With DFT-PBEsol, we obtain for zinc germanium nitride (ZnGeN2) [P3m1] (fixed ZnSiN2 cell) (remark: doubtful) an average first-shell bond length around the Ge site of 1.760 angstrom.

With DFT-PBEsol, we obtain for Al2B3N5 [C2] (-3% biaxial strain in the (001) plane) a maximum first-shell bond length around aluminum of 1.859 angstrom and an εzz (z normal to the (001) plane) of 1.866 %.

With optB88-vdW, we obtain for titanium (Ti) [Im-3m] (remark: doubtful: the cell is unstable against strain in DFT) a stiffness matrix element C11 of 98.19 GPa, a stiffness matrix element C12 of 114.9 GPa and a stiffness matrix element C44 of 33.63 GPa.

Calculations on cinnabar-phase cadmium telluride with DFT-r2SCAN yield a modulus of rigidity (Hill average) of 18.18 GPa, a modulus of elasticity (Hill average) of 48.15 GPa, a total energy per atom referenced to the wurtzite (B4) structure of 95.39 meV/atom, a polycrystalline Poisson's ratio ν (Hill average) of 0.324 and a longitudinal sound velocity vl (polycrystalline) of 3.319 km/s. In the lab, CdTe (F-43m) shows a shear modulus of 14.2 GPa, a Young's modulus of 36.5 GPa (polycrystal, 298 K, hot-pressed Irtran) and a longitudinal speed of sound of 3.08 km/s. In the lab, CdTe (zincblende, F-43m) shows a Poisson's ratio of 0.41.

With DFT (LDA), we obtain for CdZnSSe [P3m1] (-2.4% uniaxial strain along [0001]) a computed minimum direct band gap of 0.672 eV. Experiment gives Cd0.5Zn0.5S0.5Se0.5 (wurtzite, P63mc) a band gap of 2.43 eV (film, 300 K, optical transmission).

With PET-OMAD-S (machine-learned potential), we obtain for Ba2Hf2P3Cl3 [P-6m2] a stiffness matrix element C44 of 2.04 GPa.

Calculations on SrBaRhO4 [I4mm] with DFT-PBEsol (remark: doubtful) yield a magnetic moment per atom of 0.1 μB per atom.

With GW (G0W0@PBE), we obtain for InAlPSb [Pmm2] (+0.75% isotropic strain within the (010) plane) a computed VBM–CBM gap of 0.8 eV.

With DFT (LDA), we obtain for TiBr4 [C2/c] (+2.4% biaxial strain in the (001) plane, other dimensions held) a computed VBM–CBM gap of 1.7 eV.

With DFT-r2SCAN, we obtain for Cu3In2AlO6 [C2/m] (remark: doubtful: it includes the strain energy of another functional's geometry) a formation energy per atom of -1.6 eV/atom.

With DFT-PBEsol, we obtain for MgCdZn2S4 [P3m1] (+3% axial strain in the [0001] direction) an E_strain of 5.614 meV/atom and a longitudinal stress in uniaxial tension (+) or compression (−) of 2.874 GPa.

With DFT (LDA), we obtain for clinoenstatite (MgSiO3) [P21/c] a computed VBM–CBM gap of 4.5 eV. As measured, MgSiO3 (enstatite, Pbca) has a band gap of 8.8 eV (300 K, normal-incidence specular reflectance).

With DFT-PBE, we obtain for MoPt [Pmma] a computed VBM–CBM gap of 0.0 eV.

With DFT-r2SCAN, we obtain for TaW [P2/m] (-0.5% axial strain in the [100] direction) a maximum first-shell bond length around tantalum of 3.331 angstrom and an average strain perpendicular to the loading direction of 0.183 %.

Calculations on CuPt-ordered GaAlAs2 [R3m] with DFT-PBEsol yield a unit cell dimension a of 4.011 angstrom, a unit cell dimension c of 19.65 angstrom, a mass density of 4.486 g cm⁻³ and an avg. NN distance rNN of 2.455 angstrom.

Calculations on Sb2Te3 [Pnma] with r2SCAN+D3(BJ) yield a hole eff. mass (directional harmonic avg.) of 1.511 m0. In experiments on Sb2Te3 (trigonal, R-3m), the hole mass is 0.34 m_e (density-of-states).

Calculations on Pd4GeSi [Pmmn] with AM05 (remark: doubtful: it includes the strain energy of another functional's geometry) yield a formation energy per atom of -0.5 eV/atom.

With DFT-r2SCAN, we obtain for hexagonal lanthanum oxide [P-3m1] (-1.5% isotropic strain within the (0001) plane) a low-frequency dielectric constant of 24. Experiment gives unstrained La2O3 (P-3m1) a static permittivity of 30 (approximate).

Calculations on wurtzite gallium antimonide [P6_3mc] with r2SCAN+D3(BJ) yield a volume of 28 Å³/atom.

With vdW-DF-cx, we obtain for HfZrSe3Te3 [Pm] a volume of 26 Å³/atom.

Calculations on Ga2Al2N3As [Pm] (+2% uniaxial strain along [100]) with PET-OMAD-S (machine-learned potential) yield a volume of 13 Å³/atom.

Calculations on TaNbO5 [Pmc21] (-2.25% biaxial strain in the (001) plane, other dimensions held) with DFT-r2SCAN yield an avg. NN distance rNN of 1.853 angstrom, a shortest Ta–neighbor distance in the first coordination shell of 1.821 angstrom and a maximum first-shell bond length around tantalum of 2.044 angstrom.

Calculations on Ag2Cu2TeO6 [C2/m] with DFT-r2SCAN yield a computed minimum direct band gap of 1.259 eV.

Calculations on WCoCuAl [Pmm2] with DFT-r2SCAN yield a density of states N(E) averaged over approximately EF ± 0.2 eV of 0.500 states/eV per atom and a Fermi-surface average of vF of 4.033 10⁵ m/s.

With PBE+D3(BJ), we obtain for BiSb3SeTe5 [Cm] a volume of 31 Å³/atom.

With PBEsol+SOC, we obtain for a free-standing 2D crystal of ScGe2SbS5 (isotropic in-plane strain of +1.5%) (remark: doubtful) a conduction band minimum below the vacuum level of 5.8 eV.

With PBE0, we obtain for magnesium ferrite (MgFe2O4) [I4_1/amd] a magnetic moment per atom of 0.0 μB per atom. In experiments on MgFe2O4 (spinel, Fd-3m), the saturation moment per atom is 0.157 μB.

Calculations on Zn2PbGeO6 [R3] with DFT-PBE yield a computed VBM–CBM gap of 0.2 eV.

Calculations on AlB7N8 [Imm2] with PBE+D3(BJ) yield a unit cell dimension a of 2.577 angstrom, a length of lattice vector b of 25.98 angstrom, a unit cell dimension c of 4.532 angstrom, a mass density of 2.350 g cm⁻³, an avg. NN distance rNN of 1.477 angstrom and a shortest Al–neighbor distance in the first coordination shell of 1.614 angstrom.

Calculations on Ti2V3Ga3 [P6_3/mcm] with DFT-PBE yield a unit cell dimension a of 7.460 angstrom and a unit cell dimension c of 5.049 angstrom.

Calculations on KYS2 [R-3m] (+0.5% uniaxial strain along [11-20]) with DFT-r2SCAN yield a unit cell dimension c of 21.92 angstrom, a mass density of 3.075 g cm⁻³, an avg. NN distance rNN of 2.870 angstrom, a shortest K–neighbor distance in the first coordination shell of 3.190 angstrom, a maximum first-shell bond length around potassium of 3.193 angstrom and an average strain perpendicular to the loading direction of -0.122 %. Experiment gives unstrained KYS2 (R-3m) c = 21.884 Å (X-ray diffraction).

With HSE06@PBE, we obtain for a free-standing 2D crystal of MoSeTe (+2.4% in-plane uniaxial strain perpendicular to the shortest lattice vector) a valence band maximum below the vacuum level of 5.1 eV.